Q: What does PBE give for brownmillerite Sr₂MnGaO₅?
A: The atomic volume is 13.6 A^3/atom.
In experiments on Sr2MnGaO5 (Ima2), the volume is 13.32 Å³/atom (diffraction).

Q: What does r2SCAN give for Mg₂SiSe₄ (space group Pna2₁, #33)?
A: The calculated direct band gap is 2.39 eV.

Task: estimate the an optimally tuned hybrid (PBE-based) result for Rb₃AuC₄ (space group R3̄m, #166).
Answer: short-range HFX fraction α_SR (tuned) 35.7 % and spatial spread of the Wannier orbital on which the hybrid functional is tuned 2.74 Å²

Q: What does r2SCAN give for V₂AlB₆ (space group P6/mmm, #191)?
A: The density ρ is 4.52 g cm⁻³, the E_coh is 6.06 eV per atom and the electronic DOS g(E_F) is 0.31 per eV per atom.

Q: What does PBE give for Ce₂OsIr₃ (space group P6₃/mmc, #194)?
A: The bulk elastic modulus is 198 GPa.

Q: What does r2SCAN give for La₂Pd₃Ge₅ (space group Ibam, #72)?
A: The heat of formation is -0.82 eV per atom.

Task: estimate the r2SCAN+rVV10 result for Y₂SnSe₅ (space group P2₁/m, #11).
Answer: density ρ 5.79 g cm⁻³, ΔE vs. competing phases 113 meV per atom, E_coh 4.63 eV per atom and electronic DOS g(E_F) 0.38 per eV per atom

Q: What does r2SCAN give for NaLu₂HF₆ (space group C2/m, #12)?
A: The heat of formation is -3.59 eV per atom.

Task: estimate the r2SCAN+U result for titanium tetrafluoride (TiF₄) (space group I4/mmm, #139) (ISPIN = 1).
Answer: density ρ 3.36 g cm⁻³
As measured, TiF4 (Pnma) has a density of 2.8 g/cm³ (298 K).

Task: estimate the r2SCAN+rVV10 result for C₂I (space group P2/c, #13).
Answer: atomic volume 19.4 A^3/atom

Q: What does HSE06 give for monoclinic samarium oxide?
A: The heat of formation is -3.54 eV per atom.
Experiment gives it a formation enthalpy of -3.7631 eV/atom (B-type monoclinic).

Q: What does HSE06 give for strontium nitride fluoride (Sr₂NF) (space group Fd3̄m, #227)?
A: The calculated energy band gap is 2.45 eV.

Task: estimate the PBE result for inverse Heusler Fe₂RhSi.
Answer: net spin moment 1.23 Bohr magnetons per atom

Q: What does r2SCAN+U give for LiFe₂F₆ (space group P4₂nm, #102)?
A: The heat of formation is -2.74 eV per atom.

Task: estimate the r2SCAN+rVV10 result for Ti3TaS2 (space group P4mm).
Answer: atomic volume 16.3 A^3/atom

Task: estimate the HSE06 result for Pt₃P₄S₄ (space group R3, #146).
Answer: calculated energy band gap 0.15 eV